First-principles data

Within DFT-r2SCAN, Pd2 Pr3 Rh7 [R-3m, #166] is found to have a volumetric mass density of 10.38 g/cm3, an energy relative to the most stable decomposition products of 13 meV/atom and a total DOS at the Fermi energy of 0.76 per eV per atom. Hg3 Mg1 Se4 [I-42m, #121] was studied in r²SCAN+rVV10, where its G-modulus equals 13 GPa and its tensile modulus equals 37 GPa. ZrSnO4 [P2/c] (temperature: 300) was studied in DFT-r2SCAN, where its largest principal value of the r2SCAN BTE lattice thermal conductivity tensor at 300 K equals 14.12 W/(m·K), its direction-averaged phonon thermal conductivity of the isotopically pure crystal at 300 K from the Boltzmann transport equation with r2SCAN equals 12.60 W/(m·K), its fractional four-phonon contribution to the inverse lifetime of heat-carrying phonons at 300 K from Boltzmann transport theory at the r2SCAN level equals 2.6 %, its MFP below which phonons contribute 50% of κ_lat at 300 K (r²SCAN, BTE) equals 46.8 nm, its κ_L along a at 300 K (BTE, r2SCAN) equals 13.83 W/(m·K) and its lattice thermal cond. κ_latt ∥ b (T = 300 K, r2SCAN, Boltzmann eq.) equals 10.02 W/(m·K). Within DFT-r2SCAN, a (310)-oriented B1 Fe2 Ni1 surface [I-4, #82] is found to have an E_vac − E_F of 4.4 eV. Within phonons at Γ and the response to a field (r²SCAN+rVV10), Ag3 As2 K2 Rb1 [R-3m, #166] is found to have a static relative permittivity supplied to AMSET of 11.0 and an effective polar-mode energy E_po of 15 meV. Cu2 S2 Si1 Te2 Zn1 [Fmm2, #42] (temperature: 300) was studied in DFT-r2SCAN, where its largest principal value of the r2SCAN BTE lattice thermal conductivity tensor at 300 K equals 5.45 W/(m·K), its direction-averaged phonon thermal conductivity of the isotopically pure crystal at 300 K from the Boltzmann transport equation with r2SCAN equals 4.96 W/(m·K), its fractional four-phonon contribution to the inverse lifetime of heat-carrying phonons at 300 K from Boltzmann transport theory at the r2SCAN level equals 16.0 %, its MFP below which phonons contribute 50% of κ_lat at 300 K (r²SCAN, BTE) equals 85.1 nm, its κ_L along a at 300 K (BTE, r2SCAN) equals 5.45 W/(m·K) and its lattice thermal cond. κ_latt ∥ b (T = 300 K, r2SCAN, Boltzmann eq.) equals 4.85 W/(m·K). LuTiO3 [Pnma] was studied in r²SCAN+U, where its volumetric mass density equals 7.97 g/cm3 and its energy relative to the most stable decomposition products equals -10 meV/atom. Within DFT-r2SCAN, the (101) surface of MnCo3Ge2 [Pmma] is found to have a surface energy of 1.3 J/m2. Hf3SnO8 [P2] was studied in Boltzmann equation in r²SCAN, where its proportion of the phonon thermal conductivity due to interband tunnelling at 300 K in r2SCAN equals 2.68 %, its anisotropy factor κ_lat(max)/κ_lat(min) at T = 300 K from the BTE with the r2SCAN meta-GGA equals 1.55, its lattice contribution to the thermal conductivity along the least conducting axis at 300 K, calculated by solving the BTE with the r²SCAN functional equals 8.49 W/(m·K), its mean relative phonon linewidth at 300 K (r2SCAN) equals 1.3 % and its Tr(κ_L)/3 at 300 K from DFT (r2SCAN) and the Boltzmann transport equation equals 11.41 W/(m·K). MgHfO3 [R-3] was studied in DFT-r2SCAN, where its high-frequency dielectric constant ε_∞ equals 3.71, its lowest zone-centre optical mode frequency equals 131 cm-1 and its top of the phonon spectrum at Γ with the LO–TO correction applied equals 718 cm-1. YInO3 [I212121] was studied in DFT-HSE06, where its theoretical band gap equals 3.6 eV. Experimentally, YInO3 (P63cm) has a band gap of 3.8 eV (powder, diffuse reflectance edge). Within r²SCAN+rVV10, K1 Nd1 Te2 [R-3m, #166] is found to have a G-modulus of 19 GPa and a tensile modulus of 47 GPa. In5 Zn1 [I4/mcm, #140] was studied in DFT-r2SCAN, where its volume per atom equals 25 Å³/atom. a (101)-oriented potassium tetraperoxotantalate surface [I-42m, #121] was studied in DFT-r2SCAN (remark: perhaps lowered by a distortion), where its surface energy equals 0.6 J/m2. LiBeAs [P4/nmm] was studied in DFT-HSE06, where its theoretical direct gap E_g^dir equals 1.92 eV, its volumetric mass density equals 3.52 g/cm3 and its energy relative to the most stable decomposition products equals -108 meV/atom. In the lab, it shows a density of 3.41 g/cm³ (ZrSiS type, single crystal). rock-salt tantalum monocarbide (wavelength: 633, thickness: 10) was studied in DFT-r2SCAN, where its CIELAB yellow-blue coordinate b* equals 29, its C* equals 29, its total solar absorptance of a smooth, flat surface equals 30 %, its daylight transmittance at a film thickness of 10 nm equals 46 %, its width of the photon-energy range with indefinite permittivity equals 0.00 eV and its reflectance difference between polarizations at 633 nm equals 0 points.